Simulation summary

Compound; Space group; System; expt.; Method; Remark; Result
WSnS3Se; P3m1; -; -; PBE; doubtful: it includes the strain energy of another functional's geometry; ΔH_f -0.24 eV per atom
WZ aluminum arsenide; -; -; AlAs (zinc blende, F-43m): highest zone-centre phonon 363 cm⁻¹ (Raman); revPBE+D3(BJ); without LO-TO splitting; highest Γ-point phonon frequency 377 cm⁻¹
ordered Ge0.5Si0.5O2; Cmmm; +2% biaxial strain in the (001) plane, other dimensions held; -; PBEsol; without LO-TO splitting; highest Γ-point phonon frequency 823 cm⁻¹
CsVTeO6; Imma; -; -; PBE+U; -; magnetic moment per atom 0.00 μB per atom
VAsBr; -; 2D sheet; -; PBEsol; -; magnetic moment per atom 0.20 μB per atom
B1 zinc(II) oxide; -; -; ZnO (hexagonal, P63mc): formation enthalpy -348 kJ/mol (293 K); LDA; -; ΔH_f -1.53 eV per atom
6H-silicon carbide; P63mc; -1% biaxial strain in the (0001) plane; unstrained SiC (6H, P63mc): band gap 3.05 eV; PBEsol; -; calculated band gap 1.85 eV
ordered W0.5Mo0.5S1.5Se0.5; P3m1; +2% biaxial strain in the (0001) plane, other dimensions held; -; rev-vdW-DF2; -; "m_h* (harmonic average over directions) 0.723 m₀; strain energy E_s 11.55 meV atom⁻¹; direction-averaged in-plane stress σ_ip (positive for tension) 4.996 GPa"